Simulation summary

When C$_{2}$I$_{4}$O$_{2}$Pt$_{2}$ (space group C2/c) (under 4 GPa) is calculated with rVV10, the volume is 23.7 Å³ per atom.
When Hf5SnN8 (space group F-43m) is calculated with PET-OMAD-S (machine-learned potential), the bulk modulus is 215 GPa.
We ran PBEsol on ordered Ga$_{0.5}$Al$_{0.5}$P$_{0.5}$As$_{0.5}$ (space group Pmm2) (under 3 GPa) and found that its longest distance from Ga to its first shell of neighbours is 2.408 Å and its change in volume is -3.492 %.
We ran r²SCAN on PtRh$_{3}$Y$_{4}$ (space group P4/mmm) ((110) plane strained biaxially by +2%) and found that its lattice constant a is 4.846 Å, its lattice constant c is 7.043 Å, its density is 8.635 g/cm³, its mean distance to the nearest neighbour is 2.992 Å, its shortest distance from Y to its first shell of neighbours is 2.988 Å and its longest distance from Y to its first shell of neighbours is 3.003 Å.
We ran SevenNet-l3i5 (machine-learned potential) on BaHf$_{2}$O$_{6}$Pb (space group Fm$\bar{3}$m) (remark: without LO-TO splitting) and found that its highest zone-center phonon frequency is 790 cm⁻¹.
We ran r²SCAN on ordered Cd$_{0.5}$Mg$_{0.5}$Se (space group P3m1) and found that its mean electron effective mass is 0.16 electron masses.
When Cl$_{4}$FTiTl$_{2}$ (space group P4/mmm) is calculated with PBEsol+DMFT, the largest lasting moment of a d shell in the paramagnet is 0.985 μB and the largest instantaneous moment of a d shell is 1.323 μB.
We ran PBEsol+SOC on TaIrGe (space group P-43m) and found that its computed band gap is 0.00 eV. In the lab, TaIrGe (cubic half-Heusler (LiAlSi-type), F-43m) shows a band gap of 1.64 eV (ceramic, 300 K, UV-vis diffuse reflectance).
When ordered Os$_{2}$Si$_{1.5}$Ge$_{1.5}$ (space group C222) is calculated with PBEsol, the hole mass (harmonic mean over directions) is 0.254 m_e.
We ran LDA on InMgZn (space group C2/m) (remark: doubtful: it includes the strain energy of another functional's geometry) and found that its formation energy is -0.06 eV per atom.
When SeTe$_{2}$Zn$_{3}$ (space group C222) ((001) plane strained biaxially by -1.5%) is calculated with r²SCAN, the mean electron effective mass is 0.09 electron masses.
When Li$_{3}$MgPd$_{18}$V$_{2}$ (space group I4mm) is calculated with SevenNet-0 (machine-learned potential), the shear modulus (Hill average) is 36.95 GPa, the Young's modulus (Hill average) is 101.2 GPa, the elastic constant C11 is 195.8 GPa, the elastic constant C12 is 79.28 GPa, the elastic constant C13 is 115.2 GPa and the elastic constant C33 is 155.5 GPa.
We ran PET-OMAD-S (machine-learned potential) on AgNiIn2 (space group P3m1) (at 4 GPa) and found that its volume is 17.7 Å³ per atom.
We ran MS-B86bl on CaFeP$_{2}$Ru (space group I$\bar{4}$m2) and found that its formation energy is -0.76 eV per atom.
When Ba2LiAuIn4 (space group Amm2) is calculated with r²SCAN+SOC, the density of states within about 0.2 eV of the Fermi level is 0.457 states/eV per atom.
When KLuTe$_{2}$ (space group R$\bar{3}$m) is calculated with BEEF-vdW, the elastic Debye temperature is 184.4 K.
When As$_{4}$CdGe$_{2}$Sn (space group P1) is calculated with HSE06, the density of states within about 0.4 eV of the Fermi level is 0.154 states/eV per atom.
We ran TPSS on Ba$_{2}$CuF$_{6}$ (space group I4/mmm) and found that its density of states within about 0.2 eV of the Fermi level is 0.094 states/eV per atom, its spin polarisation near the Fermi level is -99.99 % and its largest spin moment on one atom is 0.728 μB.
When IrNi5 (space group P-62m) (+1.5% biaxial strain in the (0001) plane) is calculated with rMS-RPBEl, the density of states within about 0.2 eV of the Fermi level is 1.322 states/eV per atom, the spin polarisation near the Fermi level is -60.42 % and the largest spin moment on one atom is 0.811 μB.
When TaTi2W3Al2 (space group C2) is calculated with AM05, the density of states within about 0.2 eV of the Fermi level is 1.114 states/eV per atom.
When Ni$_{4}$Ti$_{5}$W (space group P4/mmm) is calculated with r²SCAN (remark: doubtful: it includes the strain energy of another functional's geometry), the formation energy is -0.26 eV per atom.
We ran LDA on C$_{5}$N$_{4}$ (space group R3c) and found that its formation energy is 0.73 eV per atom.
When zirconium disulphide (ZrS$_{2}$) (space group R$\bar{3}$m) is calculated with LDA, the volume is 21.5 Å³ per atom.
We ran r²SCAN+D3(BJ) on S$_{4}$TaW (space group P$\bar{6}$m2) and found that its density of states within about 0.2 eV of the Fermi level is 0.388 states/eV per atom, its shear modulus (Hill average) is 36.98 GPa, its Young's modulus (Hill average) is 92.20 GPa, its elastic constant C11 is 229.7 GPa, its elastic constant C12 is 66.59 GPa and its elastic constant C13 is 8.34 GPa.
We ran r²SCAN on IrMoO$_{9}$Ti (space group P4mm) and found that its formation energy is -1.47 eV per atom.
We ran SevenNet-0 (machine-learned potential) on L12-ordered AgCu$_{3}$ and found that its bulk modulus is 118 GPa.
We ran r²SCAN+SOC on Ru$_{3}$Ta (space group Pm$\bar{3}$m) and found that its formation energy is -0.20 eV per atom.
When spinel cobalt(II) chromite (space group Fd$\bar{3}$m) is calculated with r²SCAN (remark: not the ground state), the formation energy is -2.11 eV per atom. Measurements on it find a formation enthalpy of -1437.5 kJ/mol (298.15 K).
We ran DD-RSH-CAM on 2H-tungsten(IV) selenide (space group P6$_{3}$/mmc) and found that its computed band gap is 1.49 eV. Measurements on it find a band gap of 1.2 eV (2H).
We ran r²SCAN on L12 AgPt$_{3}$ (space group Pm$\bar{3}$m) (uniaxial strain ε = +1% along [110]) and found that its density is 18.31 g/cm³, its mean distance to the nearest neighbour is 2.806 Å, its shortest distance from Ag to its first shell of neighbours is 2.806 Å, its longest distance from Ag to its first shell of neighbours is 2.837 Å and its mean transverse strain is -0.367 %.
When PtFeNi4 (space group Pmmm) is calculated with r²SCAN, the density of states within about 0.2 eV of the Fermi level is 0.762 states/eV per atom, the spin polarisation near the Fermi level is -59.32 % and the largest spin moment on one atom is 3.068 μB.
We ran HSE06 on Bi$_{2}$LiNbO$_{6}$ (space group R3) (R3 chemical order, 40% hetero-pairs) (remark: doubtful: a label or description may not fit the structure that was computed) and found that its onset of strong absorption (10 per μm) is 3.918 eV, its reflectance at 589 nm is 18.56 %, its refractive index at 589 nm is 2.514, its extinction coefficient at 589 nm is 0.000, its refractive index at 193 nm is 2.546 and its extinction coefficient at 193 nm is 1.722.